Calculations on NaPbIrH6 in F-43m with DFT (LDA) yield a calculated VBM–CBM gap of 1.59 eV. Calculations on HgZn2SSe2 in P3m1 with DFT-PBEsol yield a V/N of 23.2 Å³/atom. With PET-MAD-S 1.6 (machine-learned potential), we obtain for PbCdSTe in R3m an E_form of -0.53 eV atom⁻¹. Measurements on unstrained CaO (Fm-3m) find a highest zone-centre phonon of 311 cm⁻¹. With PET-OMat-S+D3(BJ) (machine-learned potential), we obtain for calcium oxide (uniaxially strained by -1.5% along [110]) (remark: without LO-TO splitting) a maximum zone-center phonon frequency (no LO-TO splitting) of 288 cm⁻¹. Calculations on La2Al2Te in R-3m with DFT-r2SCAN yield a ρλ along the c-axis of 37.41 10⁻¹⁶ Ω m². Calculations on Sr2CaInN3 in P4/mmm with DFT-r2SCAN yield a density of 4.592 g/cc, a mean nearest-neighbor separation of 2.275 angstrom, a cell length a of 3.733 angstrom, a cell length c of 9.657 angstrom and a mean distance between the indium site and the 2 closest atoms of 1.995 angstrom. With DFT-r2SCAN, we obtain for Sr2YAgSe4 in P2/m (at 4 GPa) a V/N of 25.6 Å³/atom. Calculations on Hf2NbRh6Zn3 in Immm (uniaxially strained by -1.5% along [010]) with DFT (LDA) yield a density of states within about 0.4 eV of the Fermi energy of 0.464 states/eV per atom. Calculations on Al3BN2P2 in P-4m2 with DFT (LDA) yield a V/N of 12.6 Å³/atom. Calculations on MgHfPd in P4/nmm with SevenNet-l3i5 (machine-learned potential) (remark: without LO-TO splitting) yield a maximum zone-center phonon frequency (no LO-TO splitting) of 241 cm⁻¹. Measurements on CdGa2O4 (Fd-3m) find a band gap of 3.5 eV (powder, diffuse reflectance). Calculations on cadmium gallate spinel with DFT-PBEsol yield a calculated VBM–CBM gap of 1.72 eV. Experimentally, PbFe2I6 (phase not stated) has a formation enthalpy of -425.1 kJ/mol. With optB88-vdW, we obtain for PbFe2I6 in C2/m an E_form of -0.69 eV atom⁻¹.